First-principles data

cubic CoSe2 (space group Pa-3) by r2SCAN+rVV10 => largest atom-resolved magnetic moment 1.09 μB, μ_0M_s 0.23 T, unsigned degree of spin polarisation at E$_{F}$ 97 %, energy of the lowest non-ferromagnetic order relative to the ferromagnetic state 98.8 meV per magnetic atom
calcium zirconium selenide (Ca$_{3}$ZrSe$_{4}$) (space group P3m1) by r2SCAN+rVV10 => E$_{form}$ -2.0 eV per atom
Na$_{7}$CuOs$_{4}$Ta$_{4}$O$_{24}$ (space group R3) by r2SCAN+U => E$_{form}$ -2.2 eV per atom
Al$_{2}$O$_{2}$(CO$_{3}$) (space group P$\bar{1}$) by r2SCAN+rVV10 => cell volume per atom 10 Å³ per atom
Mn3C6N8S3 (space group P-6) by r2SCAN+U+rVV10 => magnetization allowing for noncollinear spins 0.00 T, stabilization energy of the lowest collinear or noncollinear state relative to the ferromagnet 77 meV per magnetic atom
NiFe2Cl6 (space group P2/m) by r2SCAN+U+rVV10 => ρ 3.03 g/cc, energy relative to competing phases 180 meV atom⁻¹
Ti-Mo-Be compound TiMoBe$_{4}$ (space group P6$_{3}$/mmc) by GGA-PBEsol => modulus of rigidity (G) 126 GPa, elastic modulus (E) 301 GPa
TaSiO4 (space group P21) by r²SCAN => ρ 6.00 g/cc, energy relative to competing phases 62 meV atom⁻¹, cohesive energy E$_{c}$ 6.91 eV per atom
CoNiPd2 (space group P-6m2), double counting: fixed, bands: pbesol, kelvin: 600 by PBEsol+DMFT at 600 K with a fixed double counting, paramagnetic => DMFT bandgap E$_{g}$ in the PM phase 0.0 eV, DMFT mass renormalization 3.46, DMFT Sommerfeld coefficient C$_{el}$/T per formula unit 140.3 mJ/(mol K²), largest dynamically screened local magnetic moment along a single axis in the paramagnetic phase (DMFT) 1.73 μB, largest single-axis instantaneous local moment from dynamical mean-field theory 1.97 μB
lithium manganese arsenide (LiMnAs) (space group P4/nmm) by r2SCANh => calculated E$_{g}$^dir 1.92 eV, ρ 4.20 g/cc, energy relative to competing phases 31 meV atom⁻¹; vs experiment: density = 4.02 g/cm³ (LiMnP type, measured density)
GaTiSbO$_{6}$ (space group P$\bar{3}$1m) by r2SCAN+rVV10 => magnetic moment per atom 0.0 μB per atom
VFe4Co (space group P4/mmm) by r²SCAN => E$_{form}$ -0.1 eV per atom
lutetium copper oxide (LuCuO$_{3}$) (space group P6$_{1}$22), (10$\bar{1}$0) surface plane by r2SCAN+U => specific surface energy 1.0 J m⁻²
AgCdTeI (space group P3m1) by r2SCAN+rVV10 => compression modulus 36 GPa
CuInO (space group Pc) by r²SCAN => cell volume per atom 14 Å³ per atom
magnesium zinc telluride (MgZn$_{3}$Te$_{4}$) (space group I$\bar{4}$2m) by HSE => calculated E$_{g}$^dir 2.35 eV, ρ 5.03 g/cc, energy relative to competing phases 11 meV atom⁻¹; vs experiment: MgZn3Te4 (alloy, F-43m): band gap = 2.4 eV (UV-vis-NIR transmittance)
Ta2O5 (space group I41/amd) by r²SCAN => magnetic moment per atom 0.0 μB per atom
zirconium palladium boride (ZrPdB) (space group Pnma) by r²SCAN => E$_{form}$ -0.6 eV per atom
Rh$_{2}$Si$_{3}$Bi (space group P2$_{1}$/m) by r²SCAN => E$_{form}$ -0.4 eV per atom
yttrium ruthenium phosphide (YRu$_{3}$P$_{4}$) (space group Pnnm) by r2SCAN+rVV10 => ρ 6.62 g/cc, energy relative to competing phases 415 meV atom⁻¹, cohesive energy E$_{c}$ 5.39 eV per atom, density of states at the Fermi level 0.70 per eV per atom
nickel iridium oxide (Ni$_{2}$IrO$_{4}$) (space group Immm) by r2SCAN+U => cell volume per atom 11 Å³ per atom
Ti$_{3}$Co$_{2}$NiCuIn (space group Pmm2) by r²SCAN => ρ 7.39 g/cc, energy relative to competing phases 77 meV atom⁻¹, cohesive energy E$_{c}$ 4.58 eV per atom, density of states at the Fermi level 0.64 per eV per atom
HfSe (space group P-6m2) by r²SCAN => cell volume per atom 19 Å³ per atom
barium magnesium telluride (Ba$_{3}$MgTe$_{4}$) (space group P2$_{1}$/m) by r2SCAN+rVV10 => calculated E$_{g}$^dir 1.76 eV
Ru2IrO7 (space group Pnna) by r2SCAN+rVV10 => E$_{form}$ -1.0 eV per atom
GeRu$_{2}$O$_{5}$ (space group P2$_{1}$) by r²SCAN => calculated energy band gap 0.0 eV
scandium gallium nitride (Sc$_{6}$Ga$_{2}$N) (space group Fm$\bar{3}$m) by r²SCAN => ρ 4.16 g/cc, energy relative to competing phases 67 meV atom⁻¹, cohesive energy E$_{c}$ 4.68 eV per atom, density of states at the Fermi level 0.88 per eV per atom
lanthanum iron silicide (La$_{2}$Fe$_{3}$Si$_{4}$) (space group Cmcm) by r²SCAN => ρ 5.79 g/cc, energy relative to competing phases 18 meV atom⁻¹, cohesive energy E$_{c}$ 5.03 eV per atom, density of states at the Fermi level 0.48 per eV per atom
cobalt iron fluoride (Co$_{3}$FeF$_{12}$) (space group P$\bar{1}$) by r2SCAN+U => E$_{form}$ -2.2 eV per atom
SrV$_{2}$O$_{4}$Se$_{2}$ (space group P1) by r2SCAN+U => largest atom-resolved magnetic moment 1.40 μB, μ_0M_s 0.00 T, energy of the lowest non-ferromagnetic order relative to the ferromagnetic state -1 meV per magnetic atom
yttrium titanium oxide (Y$_{3}$TiO$_{6}$) (space group Cmmm) by r2SCAN+U => calculated E$_{g}$^dir 1.33 eV
Sn3O5Te (space group Pmn21) by r2SCAN+rVV10 => E$_{form}$ -1.5 eV per atom